- Sr2RuNbO6 [C2/m], -2% uniaxial strain along [010]: GGA-PBEsol N(E) within ~0.2 eV of EF 0.331 states/eV per atom, spin polarisation near the Fermi level -71.86 %, maximum site-projected spin moment 0.749 μ_B, elastic strain energy 3.198 meV atom⁻¹, uniaxial normal stress (compression negative) -3.982 GPa
- Ba3SrRu2O9 [P-3m1]: GGA-PBEsol (remark: doubtful) maximum site-projected spin moment 0.225 μ_B
- Rh2ZnGe3 [Fmm2]: GGA-PBE mean atomic volume 16.1 Å³/atom
- NiAs-type TiTe [P63/mmc]: r²SCAN N(E) within ~0.2 eV of EF 0.601 states/eV per atom
- CrW3C2N2 [Fmm2]: GGA-PBEsol calculated energy gap 0.00 eV
- cubic RbPbI3 [Pm-3m]: GGA-PBE E_form -1.13 eV per atom
- Sr3O2S [P-3m1]: r²SCAN CBM effective mass 0.47 m₀
- SnSi4C5 [I-4m2], +1.5% biaxial strain in the (100) plane: DFT-LDA (remark: doubtful) mh* (harmonic average over directions) 0.544 m₀
- Ga3AlSb2As2 [P-4m2]: SevenNet-l3i5 (machine-learned potential) E_form -0.23 eV per atom
- Ta7W [Im-3m]: EAM (force field) Hill shear modulus 74.23 GPa, VRH Young's modulus 198.6 GPa, second-order elastic constant C11 276.0 GPa, second-order elastic constant C12 168.2 GPa, second-order elastic constant C44 91.96 GPa
- Mg3PSb [P3m1], at p = 6 GPa: GGA-PBEsol lowest zone-centre optic mode frequency (negative when imaginary) 126.8 cm-1
- VNbC2 [R-3m]: DFT-LDA N(E) within ~0.2 eV of EF 0.421 states/eV per atom, mean carrier speed at the Fermi energy 5.012 10⁵ m/s
- In2AlAsSb2 [F222], (001) in-plane biaxial strain of +3%: DFT-LDA calculated energy gap 0.00 eV
- In3GaAs2Sb2 [P-4m2]: MACE-MPA-0+D3(BJ) (machine-learned potential) E_form -0.12 eV per atom
- SnGeTi2O8 [Pmmm], uniaxial strain ∥ [001]: +1.6%, transverse dimensions constant: GGA-PBE (remark: doubtful: it includes the strain energy of another functional's geometry) elastic strain energy -5.766 meV atom⁻¹
- GaAlO3 [R-3c]: GGA-PBE calculated energy gap 3.07 eV [experiment: GaAlO3 (alloy, R-3c): band gap = 6.45 eV (film, XPS energy-loss onset)]
- Pb2CaFeO4 [Pmmm]: r²SCAN N(E) within ~0.2 eV of EF 0.153 states/eV per atom, spin polarisation near the Fermi level 4.45 %, maximum site-projected spin moment 3.419 μ_B
- MgFeO2 [P4/mmm]: PET-OMat-S (machine-learned potential) (remark: without LO-TO splitting) highest Γ-point phonon frequency 663 cm-1
- Ho6Ni2Ga [Immm]: GGA-PBE (remark: 4f levels left out) calculated lowest unoccupied minus highest occupied band energy on the Brillouin-zone sampling grid (can exceed the band gap, 0 if smaller than 0.1 eV) 0.00 eV
- In2Al2N3As [Cm], -1.2% [010] uniaxial strain: GGA-PBEsol elastic strain energy 0.988 meV atom⁻¹, uniaxial normal stress (compression negative) -1.514 GPa
- baddeleyite-type TiO2 [P21/c]: MACE-MPA-0+D3(BJ) (machine-learned potential) mean atomic volume 9.7 Å³/atom [experiment: volume = 8.68 Å³/atom (diffraction)]
- InGaSe2, nanosheet, in-plane εxx = εyy = -1.5%: r²SCAN (remark: doubtful) E_vac − E_CBM 4.16 eV
- Ba3SrNb2O9 [P63/mmc], (0001) in-plane biaxial strain of -1.5%: GGA-PBE elastic strain energy 4.291 meV atom⁻¹, half-trace of the in-plane stress tensor (compression negative) -2.611 GPa
- CdZnS2 [R3m]: GGA-PBEsol E_form -0.72 eV per atom